Calculated properties

Within PET-OMat-S (machine-learned potential), intermetallic YbZnSn (P63mc) (remark: doubtful: it relaxed to a cell whose proportions differ from the given one's by over 8%) is found to have an atomic volume of 22 Å3/atom. Measurements on YbZnSn (P63mc) find a volume of 23.32 Å³/atom (diffraction).

ZrMo2B4 (Immm) was studied in SevenNet-0 (machine-learned potential), where its atomic volume equals 10 Å3/atom.

the scandium hafnium silicide ScHf2Si2 (P4/mbm) was studied in r2SCAN, where its atomic volume equals 18 Å3/atom.

LuScO3 (Pnma) was studied in PBEsol, where its atomic volume equals 12 Å3/atom.

ordered Zr0.5Ti0.5O2 (Pmn21) was studied in SevenNet-0 (machine-learned potential), where its atomic volume equals 13 Å3/atom.

the gold thallium bromide AuTlBr4 (C2/m) was studied in rVV10, where its atomic volume equals 33 Å3/atom.

Li3TaO4 (C2/m) was studied in r2SCAN, where its atomic volume equals 9 Å3/atom. Experiment gives Li3TaO4 (C2/c) a volume of 9.43 Å³/atom (293 K, diffraction).

Within MACE-MPA-0 (machine-learned potential), In3Ga2Te5 (C2/m) is found to have an atomic volume of 29 Å3/atom.

intermetallic NbV4Ru (Amm2) was studied in PBEsol, where its atomic volume equals 14 Å3/atom.

Within r2SCAN, ordered Cd0.2Zn0.8S0.2Te0.8 (Cm) is found to have an atomic volume of 28 Å3/atom.

the barium tantalum niobium oxide BaTaNb3O6 (I4/mmm) was studied in PBEsol, where its atomic volume equals 13 Å3/atom.

Within PBEsol, Ga3 N1 P1 Sb1 (P3m1) is found to have an atomic volume of 20 Å3/atom.

Ca6NiRhCu2 (Pm) was studied in PET-OMat-S (machine-learned potential), where its atomic volume equals 25 Å3/atom.

Zr3Si2Ge (C2/c) was studied in PBEsol, where its atomic volume equals 18 Å3/atom.

Ge2 Pb1 S1 Sn2 Te4 (P1) was studied in PBEsol, where its atomic volume equals 29 Å3/atom.

intermetallic Zr6MnSnPb (P-6) was studied in PBEsol, where its atomic volume equals 21 Å3/atom.

Within r²SCAN+rVV10, MnPtSeS3 (Pm) (remark: not the ground state) is found to have an atomic volume of 20 Å3/atom.

the palladium bismuth arsenide Pd7BiAs2 (Fmmm) was studied in MACE-MPA-0 (machine-learned potential), where its atomic volume equals 18 Å3/atom.

Within PBEsol, intermetallic Zr2Ni2In (Cmmm) is found to have an atomic volume of 17 Å3/atom.

intermetallic Ca3Mg4 (I4/mmm) was studied in PET-MAD-S 1.6 (machine-learned potential), where its atomic volume equals 31 Å3/atom.

intermetallic RhPd3Au5 (Imm2) was studied in MACE-MPA-0 (machine-learned potential), where its atomic volume equals 17 Å3/atom.

the barium scandium titanium oxide Ba3ScTi2O9 (P-3m1) was studied in HSE06 (remark: doubtful: the cell isn't fully relaxed), where its atomic volume equals 13 Å3/atom.

ordered Ga0.75In0.25As0.875Sb0.125 (Cm) was studied in HSE06, where its atomic volume equals 25 Å3/atom.

the calcium silver phosphide CaAgP (P-62m) was studied in PBEsol, where its atomic volume equals 19 Å3/atom. As measured, it has a volume of 19.93 Å³/atom (diffraction).